Simulation summary

Within r2SCAN+rVV10, In3Se4 (R-3m) is found to have a ratio of the two largest principal plasma energies (smaller/larger) of 1, a solar absorptance αs (flat surface) of 62 %, a visible light transmittance of a film 10 nm thick of 60 %, a −Re(ε)/Im(ε) at a wavelength of 633 nm of 0.00, a R(633 nm) of 25 % and a polarised reflectance contrast ΔR at 633 nm of 5 points.
Within PBEsol, HfZrWC3 (P3m1) is found to have a shear modulus of 205 GPa and a Young modulus of 498 GPa. In experiments on HfZrWC3 (alloy, Fm-3m), the Young's modulus is 443 GPa (ultrasonic).
Within isotropic Eliashberg theory in r2SCAN, L21 Ni2ZnGe (spin-orbit: if heavy) is found to have an isotropic Eliashberg Tc of 1.8 K.
Within r2SCAN, ThFe2P2 (P3_221) is found to have a ρ_calc of 8.51 g cm⁻³, a decomposition energy ΔEd (compound minus competing phases) of 96 meV atom⁻¹, an E_coh per atom of 5.21 eV per atom and a density of states at the Fermi level of 0.00 per eV per atom.
ZrNb2C3 (Immm) was studied in PBEsol, where its ωln equals 32.5 meV, its defect-free London length λL equals 41 nm, its intrinsic coherence length ξ0 equals 101 nm, its spread of SC gap Δ(k) over the FS equals 25 % and its λ⟨ω²⟩ equals 1243 meV².
CaBi (P6_3/mmc) was studied in rev-vdW-DF2, where its mean atomic volume equals 34.3 Å^3/atom.
Ho8Bi3O8Te (P-3m1) was studied in r2SCAN, where its shear modulus equals 40 GPa and its Young modulus equals 107 GPa.
Within r2SCAN+rVV10, BaSrMg2Zn2P4 (P-3m1) is found to have an IR intensity of the strongest mode of 1650 km/mol per formula unit, a total IR intensity per unit volume of 22.08 km/mol per Å³, a relative contribution of the strongest band to the total infrared intensity of 33 % and a highest Γ-point phonon frequency without LO–TO splitting of 378 cm^-1.
The (11-20) surface of Nb12SnGe3 (R-3c) was studied in r2SCAN, where its surface energy γ equals 2.02 J m-2.
Within Boltzmann equation in r2SCAN+rVV10, α-Bi2Te3 (temperature: 300) is found to have an average lattice thermal conductivity at 300 K from the Boltzmann transport equation with r2SCAN of 1.72 W/(m K), a worst-direction phonon thermal conductivity kph at 300 K (Boltzmann transport, r2SCAN) of 0.75 W/(m K), a r2SCAN Boltzmann-transport lattice thermal conductivity anisotropy (highest/lowest direction) at 300 K of 2.95, a r2SCAN BTE mode-averaged phonon linewidth normalized by frequency at 300 K of 2.13 % and a wave-like tunneling fraction of the lattice thermal conductivity at 300 K from the Boltzmann transport equation with r2SCAN of 5.18 %. Experiment gives it a thermal conductivity of 1.5 W/(m K).
ordered Rb1.5K0.5LiYOF5 (C2/c) was studied in r2SCAN+rVV10, where its ρ_calc equals 3.70 g cm⁻³, its decomposition energy ΔEd (compound minus competing phases) equals 60 meV atom⁻¹ and its E_coh per atom equals 4.81 eV per atom.
Within the Bethe-Salpeter equation for an X-ray absorption spectrum (on r2SCAN's bands), NbNOF6 (I2_13) is found to have a σ_abs at the first O K-edge XAS peak (BSE) of 10.29 Mb.
Within PBEsol, orthorhombic NiSi (Pnma) is found to have a ρ_calc of 6.11 g cm⁻³, a decomposition energy ΔEd (compound minus competing phases) of -41 meV atom⁻¹ and a density of states at the Fermi level of 0.25 per eV per atom. In the lab, NiSi (Pnma) shows a density of 5.927 g/cm³ (X-ray).
Within r2SCAN, ordered NiIn0.5Ga0.5 (P-6m2) is found to have a magnetic moment per atom of 0.00 μB per atom.
Within G₀W₀@r2SCAN, RhSCl (P6_3mc) (start: r²SCAN, carriers: holes) is found to have a mh* (G0W0, lightest direction) of 1.65 m0, a one-shot GW effective mass of holes in the heaviest direction of 3.26 m0, an assured hole density-of-states effective mass (G0W0) of 3.97 m0, a Nv*K* (holes, G_0W_0) of 2.9 and an assured hole complexity factor (G0W0) of 2.9.
Within r2SCAN, CaMg3Ti4O12 (R3) is found to have a magnetic moment per atom of 0.00 μB per atom.